First-principles data

Within GFN1-xTB (tight binding), Ge5Si3 [R3m] is found to have a calculated Eg (direct) of 0.799 eV.
Within GW (G0W0@PBE), Ca2H3NO6 [P-62m] is found to have a calculated Eg (direct) of 6.863 eV.
Within HSE06 hybrid DFT, PbSn2O3 [P4/nmm] is found to have a calculated Eg (direct) of 2.015 eV.
anatase TiO2 (biaxial ε∥ = -2%, (100) plane) was studied in GFN1-xTB (tight binding), where its calculated Eg (direct) equals 1.649 eV. Experiment gives unstrained TiO2 (anatase, I41/amd) a smallest direct gap of 3.5 eV.
Within HSE06@PBE, InGaAl2N4 [P-42m] (-1.6% uniaxial strain along [001]) is found to have a calculated Eg (direct) of 3.169 eV.
Within HSE06@PBE, 4H-SiC [P63mc] (-2.4% biaxial strain in the (0001) plane) is found to have a calculated Eg (direct) of 4.327 eV. When unstrained SiC (cubic, F-43m) is measured, the smallest direct gap is 6.0 eV (300 K).
Within GW (G0W0@PBE), Al3 As1 P2 [P3m1, No. 156] is found to have a calculated Eg (direct) of 3.267 eV.
orthorhombic perovskite LaScO3 was studied in DFT-LDA, where its calculated Eg (direct) equals 3.923 eV. In the lab, it shows a band gap of 6.0 eV (onset of optical conductivity).
Within PBEsol+D3, ordered In0.5Al0.5P [P-4m2, No. 115] (biaxial ε∥ = +0.5%, (001) plane) is found to have a calculated Eg (direct) of 1.491 eV. Experiment gives In0.5Al0.5P (zincblende random alloy, F-43m) a smallest direct gap of 2.6 eV (film, low-temperature optical absorption).
ordered In0.5Al0.5N [P3m1, No. 156] was studied in PBE0@PBE, where its calculated Eg (direct) equals 2.568 eV. In the lab, In0.5Al0.5N (alloy, wurtzite, P63mc) shows an optical gap of 2.56 eV (film, sputtered on sapphire, degenerate n-type 10^20-10^21 cm-3, Burstein-Moss shifted).
A two-dimensional (2D) nanosheet of Br1 I1 Pb1 was studied in HSE06@PBE, where its calculated Eg (direct) equals 3.796 eV.
Within HSE06@PBE, In2Ga2S3Se [P3m1] is found to have a calculated Eg (direct) of 1.602 eV.
Within HSEsol, Sc3InAl2N6 [P3m1] (at 4 GPa) is found to have a calculated Eg (direct) of 2.448 eV.
Within DFT (PBEsol), ordered Cd0.25Zn0.75Te [P-43m, No. 215] is found to have a calculated Eg (direct) of 1.014 eV.
Within DFT (PBE), ordered PbS0.2Te0.8 [I4/mmm, No. 139] (+1.5% uniaxial deformation along [100]) is found to have a calculated Eg (direct) of 0.484 eV.
cubic AlP was studied in HSE06 hybrid DFT, where its calculated Eg (direct) equals 4.050 eV. In the lab, it shows a smallest direct gap of 3.62 eV.